Calculated properties

WC-type NNb, (11-20) slab, 14.6 Å thick by r²SCAN+rVV10 -> E_vac − E_F 4.24 eV; vs expt.: NNb (phase not stated): work function = 3.92 eV
AsI3 (P-31m), sheet, 1 layer by PBE+D3(BJ) -> cleavage energy 0.21 J/m2
orthorhombic ordered W0.25Mo0.75C (Pmm2), neutral vacant Mo site (VMo) (site 2 of 2), pure-element reservoirs, 32-atom supercell by MACE-MPA-0 (machine-learned potential) -> formation energy E_f 4.28 eV
trigonal ordered HfSSe0.5Te0.5 (P3m1) by r²SCAN+D3(BJ) -> D(E) averaged from about 0.4 eV below to about 0.4 eV above E_F 0.167 states/eV per atom
monoclinic I2Te2Th (C2/m), 2D slab, 2 monolayers by r²SCAN+rVV10 -> electron affinity (EA) 4.29 eV
FeSi-type CoGe, Cu replacing Co (CuCo), 6.25% Cu doping by DFT (PBE) -> unit-cell edge length a 4.649 Å, ⟨d⟩ from the doped site to its 13 NNs 2.675 Å, volumetric strain based on volume per atom 0.887 %
tetragonal ordered Al0.5Ga0.5As (P4/mmm), Si replacing Al (SiAl), 1 out of 8 by DFT (PBE) -> substitution energy E_sub 0.79 eV
Ba2TiRuO6 (P4/mmm), Nb substituting for Ti, 1 in 4 by DFT (PBE) (remark: doubtful) -> substitution energy E_sub 0.21 eV
trigonal S2SnTe2W (P3m1) by rVV10 -> cell volume per atom 26.1 Å³ per atom
hexagonal BrMoP (P6_3mc) by PET-MAD-S 1.6+D3(BJ) (machine-learned potential) -> single-crystal elastic constant C44 13.18 GPa, Poisson's ratio ν_H in the Hill approximation 0.248
TiPtSi (Pnma), (001) surface, 3.7 Å film by PW91 (remark: doubtful: it includes the strain energy of another functional's geometry) -> specific surface energy 2.16 J/m2
tetrataenite (FeNi), (110) slab, 7.1 Å thick by DFT (PBE) -> E_vac − E_F 4.56 eV
In4Sb3As (P-43m), Pb substituting for In, 1 in 16 by PET-OMat-S (machine-learned potential) -> substitution energy E_sub 0.68 eV
trigonal Ge3Ni2 (P-3m1), (10-10) slab, 10.5 Å thick by DFT (PBE) -> mean nearest-neighbor separation 2.383 Å, slab thickness between the outermost nuclei 9.270 Å, separation of the closest pair of atoms 2.269 Å
bridgmanite (MgO3Si) (Pnma), neutral vacant O site (VO) (3-fold site), supercell of 40 atoms by DFT (PBEsol) -> calculated max. energy gap near E_F 2.805 eV, calculated energy separation between the highest filled and lowest empty states 2.805 eV; vs expt.: undoped MgO3Si (enstatite, Pbca): band gap = 8.8 eV (300 K, normal-incidence specular reflectance)
rhombohedral ordered Cd0.5Hg0.5S0.5Se0.5 (R3m), (11-20) slab, 6.3 Å thick by DFT-LDA -> mean nearest-neighbor separation 2.493 Å, slab thickness between the outermost nuclei 4.696 Å, separation of the closest pair of atoms 2.431 Å
trigonal S3SeVW (P3m1), neutral S on the W site (S_W), pure-element reservoirs, 24-atom supercell by DFT (PBE) (remark: doubtful: it includes the strain energy of another functional's geometry) -> formation energy E_f 6.65 eV
C54 Si2Ti (Fddd) by WC -> D(E) averaged from about 0.2 eV below to about 0.2 eV above E_F 0.364 states/eV per atom
rhombohedral CaCsH3 (R-3m), neutral vacant Ca site (VCa), biaxial ε_∥ = -1%, (111) plane in the ordered lattice's basis, cell size 45 atoms by PBE+D4 -> total magnetization of the cell 2 μB, maximum site-projected spin moment 0.261 μB
CdZnTe2 (R3m), neutral Te vacancy (next to 1 Cd and 3 Zn), 28-atom cell, from the pure elements by PBE+D3(BJ) (remark: doubtful: it includes the strain energy of another functional's geometry) -> formation energy E_f 3.02 eV
Bi4O4I3Br (Pm) by SevenNet-0 (machine-learned potential) (remark: doubtful: it relaxed to a cell whose proportions differ from the given one's by over 8%) -> cell volume per atom 26.9 Å³ per atom
2H-SnS2 (P-3m1), sheet, 1 layer by PBEsol+D3(BJ) (remark: doubtful: it includes the strain energy of another functional's geometry) -> formation energy from the elements -0.47 eV atom⁻¹
SnGe5S3Se3, sheet by DFT (PBE) (remark: doubtful: the k-points may have missed a band edge, or a crossing of bands) -> electron affinity (EA) 3.42 eV
α-Sn, (111) slab, 7.6 Å layer with hydrogen surface passivation by DFT (PBEsol) -> calculated E_g^dir 0.283 eV; vs expt.: bulk Sn (Fd-3m): band gap = 0 eV (at an unstated temperature)
monoclinic NiO6TiY2 (P2_1/c) by DFT (PBE) (remark: doubtful) -> electron band mass 1.32 m_e
beta1-AlCu3 (Fm-3m) by DFT (PBE) -> D(E) averaged from about 0.2 eV below to about 0.2 eV above E_F 0.277 states/eV per atom, average Fermi velocity 11.58 10⁵ m/s
rutile TiO2 (P42/mnm), (110) surface, 9.7 Å film by DFT (PBEsol) -> IP 7.43 eV; vs expt.: ionisation energy = 7.67 eV (single crystal, (110) face, UPS work function plus XPS valence-band edge)
tetragonal Ge2NiPd2Ru (P-4m2), (001) slab, 6.5 Å thick by r2SCAN meta-GGA -> D(E) averaged from about 0.2 eV below to about 0.2 eV above E_F 1.058 states/eV per atom
tetragonal CNi8O (P4/mmm) by r2SCAN meta-GGA -> maximum site-projected spin moment 0.811 μB
PtNiGe2 (Pmc21), (010) surface, 6.0 Å film by DFT (PBEsol) -> specific surface energy 1.89 J/m2
cubic perovskite Br3CsPb by DFT-LDA -> calculated VBM–CBM gap 1.42 eV
Sn5SiC6 (P31m) by DFT (PBEsol) -> ρ_calc 6.476 g cm⁻³, mean nearest-neighbor separation 2.049 Å, unit-cell edge length a 6.012 Å, cell length c 5.683 Å, average nearest-neighbor distance around Si (CN = 4) 1.910 Å, average nearest-neighbor distance around Sn (CN = 4) 2.177 Å